DFT results

- Y2CuSe(100) surface (Cmcm), slab thickness = 7.7 Å: vdW-DF3-opt1 electron work function 3.12 eV
- In2Al5As6Sb (Cm), neutral As-on-Al antisite (site 2 of 5), 42-atom cell, from the pure elements: vdW-DF3-opt1 (remark: doubtful: it includes the strain energy of another functional's geometry) ΔE_f 2.22 eV
- L12 PtCu3: GGA-PBEsol DOS within ~0.4 eV of E_F 0.501 states/eV per atom
- MgIrNiGa (F-43m), Ca substituting for Mg, 12.5% Ca: r²SCAN unit-cell parameter a 6.028 angstrom, avg. dopant–NN distance (8 neighbors) 2.701 angstrom, volume change per atom 2.045 %
- Cu2ZnSiSTe3 (Cm), Hg substituting for Zn, 1 in 4: DD-r2SCANH calculated largest spacing between adjacent energy levels near the Fermi level 0.988 eV, calculated gap between the highest occupied and lowest unoccupied levels 0.988 eV
- MgRh4Ge6 (I-42m): PET-OMAD-S (machine-learned potential) heat of formation -0.49 eV/atom
- ScPt2In, (110) film, ~7 Å thick, outermost In replaced by Sn: v2-sregTM (remark: doubtful) DOS within ~0.2 eV of E_F 0.431 states/eV per atom
- InGa4AsSb4 (R3m), neutral Ga self-interstitial (Ga_i), 30-atom cell, μ_i = μ_i(pure element): GGA-PBEsol ΔE_f 1.37 eV
- Cd4HgSeTe4 (Cm): PET-OMat-S (machine-learned potential) cell volume per atom 35.1 Å³/atom
- Fe3Sn (P6_3/mmc), Si on the Sn site (Si_Sn), sublattice concentration 1/6: HSE DOS within ~0.4 eV of E_F 0.293 states/eV per atom, degree of spin polarisation around E_F -22.39 %
- RbO2F2 (C2/m), (010) surface, 4.4 Å film: r²SCAN (remark: doubtful: it includes the strain energy of another functional's geometry) surface energy σ 0.15 J m-2
- ZrTiNi2Ge2(11-20) surface (R3m), slab thickness = 8.1 Å: r²SCAN EA 3.88 eV
- MnFe4Al3 (P4/mmm): GGA-PBEsol lowest optical phonon frequency at Γ (imaginary shown as negative) 132.9 cm⁻¹
- Na3BrI2(001) surface (Immm), slab thickness = 13.3 Å: rSCAN EA 2.34 eV
- Nb3Mo3AgAl (R3), Re on the Mo site (Re_Mo), doped with 8.33% rhenium: HSEsol DOS within ~0.4 eV of E_F 0.721 states/eV per atom
- Li4S3OH4 (Pm): HSE heat of formation -1.01 eV/atom
- Sc4Pt2AgZn(11-20) surface (R-3m), slab thickness = 9.3 Å: GGA-PBEsol DOS within ~0.2 eV of E_F 0.845 states/eV per atom
- Ca4Ag2InGa (R-3m): GGA-PBEsol DOS within ~0.2 eV of E_F 0.612 states/eV per atom, Hill shear modulus 20.19 GPa, VRH-averaged elastic modulus E 52.22 GPa, elastic stiffness c11 78.91 GPa, elastic stiffness c12 28.49 GPa, elastic stiffness c13 18.37 GPa
- K3Pt2O4 (Cmcm): GGA-PBEsol DOS within ~0.4 eV of E_F 0.489 states/eV per atom
- Pd2AgCuIn(11-20) surface (R3m), slab thickness = 4.3 Å: r²SCAN electron work function 4.39 eV
- NdAsO4 (I4_1/a): SCAN+rVV10 net magnetization 0.50 μB per atom
- HfPdGe (P31m): HSE DOS within ~0.4 eV of E_F 0.236 states/eV per atom
- Au5Ag6Ga(001) surface (Immm), slab thickness = 11.9 Å: HISS DOS within ~0.2 eV of E_F 0.260 states/eV per atom
- MnCo3Al2 (P4/mmm): r²SCAN (remark: without LO-TO splitting) top zone-centre optical mode 394 cm⁻¹
- La2SeS (P4/mmm): PET-OMat-S (machine-learned potential) cell volume per atom 26.9 Å³/atom
- Mg3ZnO4 (C2/m), neutral Zn interstitial, 32-atom cell, from the pure elements: LDA (remark: doubtful: it includes the strain energy of another functional's geometry) ΔE_f 4.94 eV
- Pd2InAl (P4/mmm), (110) surface, 8.6 Å film: MVS DOS within ~0.2 eV of E_F 0.346 states/eV per atom
- MgHgS2, (010) film, approximately 9 Å thick, indexed in the ordered unit cell, with Pb on the outermost Hg sites: vdW-DF3-opt1 VBM depth below vacuum 6.47 eV
- tetragonal PbTiO3 (P4mm), Si substituting for O (1-fold site), 1 in 18: GGA-PBEsol total spin magnetic moment of the cell 2 μB, max. atomic spin moment m_s 0.482 μB
- Zn3V2O8 (Cmce), As substituting for Zn (site 1 of 2), 1 in 6: r2SCAN50 (remark: doubtful) calculated largest spacing between adjacent energy levels near the Fermi level 6.980 eV [observed: undoped Zn3V2O8 (Cmce): band gap = 2.96 eV (powder, UV-vis absorption edge with integrating sphere)]
- Sc2Ti2Cu8InGa3 (I4/mmm): PET-OMat-S (machine-learned potential) Hill shear modulus 20.35 GPa, VRH-averaged elastic modulus E 56.83 GPa, highest phonon frequency at q = 0 for the cell used in the calculation 266.1 cm⁻¹, mixing enthalpy with respect to P4/mmm ScTiCu4In2 and P4/mmm ScTiCu4Ga2 11.45 meV atom⁻¹, Poisson's ratio (Voigt–Reuss–Hill average) 0.396, longitudinal sound speed in the polycrystalline material 4.144 km s⁻¹
- Co2Ni (I4/mmm): PET-OMat-S (machine-learned potential) elastic stiffness c44 139.2 GPa, Poisson's ratio (Voigt–Reuss–Hill average) 0.268, longitudinal sound speed in the polycrystalline material 5.771 km s⁻¹, transverse acoustic velocity v_T in polycrystalline form 3.248 km s⁻¹, elastic-constant Debye temperature T_D 486.6 K